Simulation summary

Nb2 O8 Sr3 [R3̄m]
functional: DD-RSH-CAM with spin-orbit coupling
calculated band gap: 7.42 eV

Ba8 O48 Pt7 Te8 Zr1 [P312]
functional: r2SCANh
calculated band gap: 3.60 eV

Al1 Co3 Mn2 [Cmmm]
functional: r2SCAN
net moment: 1.34 μB/atom

B2 Mg1 O6 Pb2 [C2/c]
functional: r2SCAN
energy of formation: -2.22 eV/atom

indium tellurate(033̄2) surface [P321]
functional: r2SCAN
surface energy: 1.39 J/m2

Hg1 Mg2 S4 Zn1(102) surface [I4̄2m]
functional: r2SCAN
surface energy: 0.53 J/m2

Ba1 Ge3 [P6₃/mmc]
functional: r2SCAN+rVV10
net moment: 0.00 μB/atom

CALYO(010) surface [Cmcm]
functional: r2SCAN
surface energy: 1.34 J/m2

Sn2P2Se6 [Pc]
functional: r2SCAN+rVV10
volume: 26.2 Å³/atom
experimental value: Sn2P2Se6 (P21/c): volume = 25.25 Å³/atom (diffraction)

Cu2 Gd1 Li1 Sb2 [P3̄m1]
functional: r2SCAN
volume: 19.8 Å³/atom

monoclinic aluminium niobate [C2/m]
functional: r2SCAN
elongation of the equilibrium shape: 1.05
flatness of the equilibrium shape: 1.061
share of the equilibrium shape on its main form of face: 29 %
mean surface energy of the equilibrium shape: 0.95 J/m²
formation energy of a 5 nm particle: -2.994 eV per atom
sphericity of the equilibrium shape: 0.87

calcia
functional: G₀W₀@r2SCAN, before the exciton
calculated band gap by G0W0, before the exciton: 6.45 eV